DFT results

rVV10 predicts that USSe in No. 62 (+1.5% axial strain in the [100] direction) has a density of states within about 0.4 eV of the Fermi level of 1.401 states/eV per atom, a spin polarisation near the Fermi level of 96.92 % and a largest spin moment on one atom of 1.919 μB. WC predicts that TlMgSbBr6 in No. 162 has a calculated band gap of 1.36 eV. GLLB-SC predicts that FeGa3 in No. 136 (+2.25% [100]/[001] shear strain) has a calculated smallest direct gap of 1.137 eV. HLE17 gives LaCo in No. 194 (+0.5% isotropic strain within the (0001) plane) (remark: doubtful) a magnetic moment of 0.11 μB per atom. optB88-vdW predicts that Zr3S3Se2Te in No. 156 (remark: doubtful: it includes the strain energy of another functional's geometry) has a formation energy of -1.61 eV per atom. DFT-PBEsol gives CoRhAs2 in Pmn21 a bulk modulus of 176 GPa. OFR2 gives Zr3TiAs4 in No. 156 (at a pressure of 2.5 GPa) a density of states within about 0.2 eV of the Fermi level of 0.362 states/eV per atom. Stillinger-Weber (force field) predicts that Cd2Zn3S2Te3 in No. 160 has a bulk modulus of 64 GPa. DFT-HSE06 gives ScInN2 in No. 156 (-3.6% axial strain in the [0001] direction) a calculated band gap of 1.75 eV. DFT-PBEsol gives Ta2Nb2CrN5 in No. 187 a density of states within about 0.2 eV of the Fermi level of 0.297 states/eV per atom, a spin polarisation near the Fermi level of 30.67 % and a largest spin moment on one atom of 0.351 μB. PET-MAD-S 1.6 (machine-learned potential) predicts that Y4Ag3In in No. 123 has a bulk modulus of 63 GPa. M06-SX gives Rb2CuBr7 in I4/mmm an electron effective mass of 0.41 electron masses. r2SCAN+SOC gives NaPrRuH6 in P4/nmm (remark: doubtful: it includes the strain energy of another functional's geometry) an energy relative to the F-43m order of 45.18 meV/atom. HSE06+D3(BJ) gives C12H8N2Te4 in No. 2 (at a pressure of 1 GPa) a volume of 11.9 Å³ per atom. DFT (LDA) predicts that TaV2Si6 in No. 21 (+3% isotropic strain within the (001) plane) has a density of states within about 0.2 eV of the Fermi level of 0.455 states/eV per atom. DFT-PBEsol predicts that BaTiO3 in No. 156 has a lowest optical phonon at the zone centre (negative if imaginary) of 107.1 cm⁻¹, a mean electronic relative permittivity of 6.316, a long-wavelength refractive index (mean over directions) of 2.513 and a birefringence (extraordinary less ordinary index) of -0.059. As measured, BaTiO3 (P4mm) has an electronic permittivity of 5.8 (from n squared), a refractive index of 2.365 (at 546 nm) and a size of the birefringence of 0.07 (single crystal). optB88-vdW gives ZrSi4C5 in No. 160 a calculated smallest direct gap of 0.738 eV. TM gives cubic BaZrO3 a formation energy of -3.45 eV per atom. As measured, it has a formation enthalpy of -423.2 kcal/mol (298 K). DFT-r2SCAN predicts that Ag9Pt in No. 47 has a density of 11.38 g/cm³, a mean distance to the nearest neighbour of 2.844 Å and a mean distance from the Pt site to its 12 nearest neighbours of 2.868 Å. DFT-r2SCAN predicts that Ni2AgSn4 in R-3m has a formation energy of -0.12 eV per atom. GFN1-xTB (tight binding) gives Sn6GeSi5 in No. 156 a volume of 27.6 Å³ per atom. DFT-r2SCAN gives CoPtAl2 in No. 4 a density of states within about 0.2 eV of the Fermi level of 0.221 states/eV per atom, a spin polarisation near the Fermi level of -13.10 % and a largest spin moment on one atom of 1.178 μB. r2SCAN+SOC predicts that Ti4Mn2Rh4Au2Al3Ga in No. 42 (+3% axial strain in the [010] direction) has a density of states within about 0.4 eV of the Fermi level of 0.371 states/eV per atom. DFT-r2SCAN gives RuAg2Cu3 in No. 156 (remark: doubtful) a largest spin moment on one atom of 1.066 μB. MACE-MPA-0 (machine-learned potential) predicts that NdScOS2 in No. 129 has a volume of 19.9 Å³ per atom. optB88-vdW gives 2H-TaS2 (-1.2% axial strain in the [1-100] direction) a density of states within about 0.2 eV of the Fermi level of 0.802 states/eV per atom, an energy relative to the unstrained cell of 1.564 meV/atom and a uniaxial stress, positive in tension of -2.177 GPa. DFT-HSE06 predicts that Ag2ZnI4 in No. 39 has a calculated smallest direct gap of 2.497 eV. DFT-HSE06 gives Al2Te5 in No. 12 (remark: doubtful: it includes the strain energy of another functional's geometry) a formation energy of -0.07 eV per atom. revTPSS predicts that Co3PO8 in No. 166 (at a pressure of 20 GPa) has a density of states within about 0.4 eV of the Fermi level of 0.577 states/eV per atom, a spin polarisation near the Fermi level of -71.09 % and a largest spin moment on one atom of 0.502 μB. HISS+SOC gives Ge2H2Cl4 in P21/c a calculated smallest direct gap of 6.042 eV. CHGNet 0.3.0 (machine-learned potential) gives LiAlO2 in P63/mmc (at 4 GPa) a volume of 9.8 Å³ per atom. Experimentally, LiAlO2 (P41212) at ambient pressure has a volume of 10.52 Å³/atom (diffraction). DFT-PBEsol predicts that anatase TiO2 in No. 141 (+2.25% [001]/[100] shear strain) has a calculated band gap of 2.14 eV. Experiment gives unstrained TiO2 (anatase, I41/amd) a band gap of 3.3 eV (298 K, stated as direct).